DFT (r2SCAN) predicts that TaGa3Ba3Si2O14 (P321) has a phononic thermal conductivity κ_ph parallel to the crystallographic a axis at room temperature from the BTE at the r2SCAN level of 2.61 W/(m K), a κ_L along b at room temperature (r2SCAN, phonon BTE) of 2.61 W/(m K), a lattice thermal conductivity κ_L in the c direction at room temperature from the phonon BTE with the r2SCAN functional of 4.00 W/(m K), a phonon mean free path at which the normalized cumulative κ_L reaches 0.5 (BTE with r2SCAN, T = 300 K) of 51.0 nm, a directionally averaged lattice thermal conductivity κ_l at room temperature for a monoisotopic composition (Peierls–Boltzmann equation, r2SCAN) of 3.09 W/(m K) and a four-phonon contribution to the total scattering rate of heat-carrying phonons at room temperature (BTE, r2SCAN) of 7.5 %.
DFT (r2SCAN) gives Al4SrO7 (C2/c) a phononic thermal conductivity κ_ph parallel to the crystallographic a axis at room temperature from the BTE at the r2SCAN level of 7.14 W/(m K), a κ_L along b at room temperature (r2SCAN, phonon BTE) of 7.04 W/(m K), a lattice thermal conductivity κ_L in the c direction at room temperature from the phonon BTE with the r2SCAN functional of 10.78 W/(m K), a phonon mean free path at which the normalized cumulative κ_L reaches 0.5 (BTE with r2SCAN, T = 300 K) of 52.6 nm, a directionally averaged lattice thermal conductivity κ_l at room temperature for a monoisotopic composition (Peierls–Boltzmann equation, r2SCAN) of 8.39 W/(m K) and a four-phonon contribution to the total scattering rate of heat-carrying phonons at room temperature (BTE, r2SCAN) of 5.4 %.
DFT (r2SCAN) predicts that tetragonal VPrO4 (I41/amd) has a phononic thermal conductivity κ_ph parallel to the crystallographic a axis at room temperature from the BTE at the r2SCAN level of 8.35 W/(m K), a κ_L along b at room temperature (r2SCAN, phonon BTE) of 8.35 W/(m K), a lattice thermal conductivity κ_L in the c direction at room temperature from the phonon BTE with the r2SCAN functional of 11.17 W/(m K), a phonon mean free path at which the normalized cumulative κ_L reaches 0.5 (BTE with r2SCAN, T = 300 K) of 44.0 nm, a directionally averaged lattice thermal conductivity κ_l at room temperature for a monoisotopic composition (Peierls–Boltzmann equation, r2SCAN) of 9.30 W/(m K) and a four-phonon contribution to the total scattering rate of heat-carrying phonons at room temperature (BTE, r2SCAN) of 7.7 %.
DFT (r2SCAN) predicts that half-Heusler PdYSb has a phononic thermal conductivity κ_ph parallel to the crystallographic a axis at room temperature from the BTE at the r2SCAN level of 7.14 W/(m K), a κ_L along b at room temperature (r2SCAN, phonon BTE) of 7.14 W/(m K), a lattice thermal conductivity κ_L in the c direction at room temperature from the phonon BTE with the r2SCAN functional of 7.14 W/(m K), a phonon mean free path at which the normalized cumulative κ_L reaches 0.5 (BTE with r2SCAN, T = 300 K) of 28.1 nm, a directionally averaged lattice thermal conductivity κ_l at room temperature for a monoisotopic composition (Peierls–Boltzmann equation, r2SCAN) of 7.31 W/(m K) and a four-phonon contribution to the total scattering rate of heat-carrying phonons at room temperature (BTE, r2SCAN) of 10.0 %. Measurements on PdYSb (F-43m) find a thermal conductivity of 2.4 W/(m K) (300 K, lattice part).